When Al$_2$CS (P3m1) is calculated with DFT-LDA, the volume is 15.1 Å³ per atom.
When unstrained Ta2O5 (Pmmm) is measured, the volume is 12.73 Å³/atom (diffraction). When Ta2O5 (Cmmm) (-2% uniaxial strain along [010]) is calculated with DFT (PBE), the volume is 14.0 Å³ per atom.
When ZrSn3S3Se5 (P3m1) is calculated with rev-vdW-DF2, the volume is 24.8 Å³ per atom.
We ran DFT (PBE) on Cu$_7$MnAs$_4$ (P$\bar{4}$2m) (at 1 GPa) and found that its volume is 16.4 Å³ per atom.
When SiC (F-43m) is measured, the volume is 10.35 Å³/atom (diffraction). We ran DFT (PBE) on 3C-SiC (F-43m) and found that its volume is 10.5 Å³ per atom.
We ran AM05 on In$_3$AsSb$_2$ (I$\bar{4}$m2) and found that its volume is 33.2 Å³ per atom.
Measurements on NaAgO (I4/mmm) find a volume of 17.43 Å³/atom (diffraction). We ran PBE+D4 on NaAgO (I4/mmm) and found that its volume is 17.2 Å³ per atom.
When W2GeSi3 (Amm2) is calculated with DFT (PBE), the volume is 14.1 Å³ per atom.
When Zn$_2$STe (P3m1) (at 1 GPa) is calculated with Stillinger-Weber (force field), the volume is 24.0 Å³ per atom.
We ran DFT (PBE) on AuCuSn$_2$ (Pmma) (uniaxially strained by +3% along [010]) and found that its volume is 21.8 Å³ per atom.
Measurements on Nd2NiO4 (I4/mmm) find a volume of 12.96 Å³/atom (diffraction). When Nd2NiO4 (I4/mmm) is calculated with DFT (PBEsol), the volume is 12.4 Å³ per atom.
We ran RPBE on IrNiSi (Amm2) and found that its volume is 13.3 Å³ per atom.
When In2Ga5N2Sb5 (Cm) is calculated with PBE+D4, the volume is 22.1 Å³ per atom.
When Hf$_2$Zr$_3$S$_{10}$ (C2/m) is calculated with SevenNet-l3i5 (machine-learned potential), the volume is 19.7 Å³ per atom.
We ran r2SCAN meta-GGA on HfTi$_2$NbSi$_8$ (Pm) and found that its volume is 14.9 Å³ per atom.
We ran DFT (PBE) on SnGe (P6$_3$/mmc) (at 4.5 GPa) and found that its volume is 23.0 Å³ per atom.
We ran MACE-MPA-0 (machine-learned potential) on Pd$_6$GeBi (R$\bar{3}$m) (under biaxial strain of +1.5% in the (0001) plane) and found that its volume is 17.0 Å³ per atom.
When Fe$_2$CoNi (Pmma) is calculated with SevenNet-l3i5 (machine-learned potential), the volume is 11.4 Å³ per atom.
We ran DFT (PBEsol) on GaBP$_2$ (P3m1) and found that its volume is 15.6 Å³ per atom.
When Ba$_3$W$_2$O$_8$ (R$\bar{3}$m) is calculated with SevenNet-l3i5 (machine-learned potential), the volume is 17.8 Å³ per atom.
We ran DFT (PBEsol) on Sr$_2$TiNbO$_6$ (P4/mmm) (under biaxial strain of -1.5% in the (001) plane) and found that its volume is 12.1 Å³ per atom.
We ran DFT (PBEsol) on Ca2AlBiO6 (Fm-3m) (at 6 GPa) and found that its volume is 11.6 Å³ per atom.
We ran rev-vdW-DF2 on Cu3GeO4 (Cm) and found that its volume is 11.2 Å³ per atom.
We ran PET-MAD-S 1.6 (machine-learned potential) on TiTa2Nb2Ru5 (P4/mmm) (+1.5% biaxial strain in the (001) plane) and found that its volume is 15.7 Å³ per atom.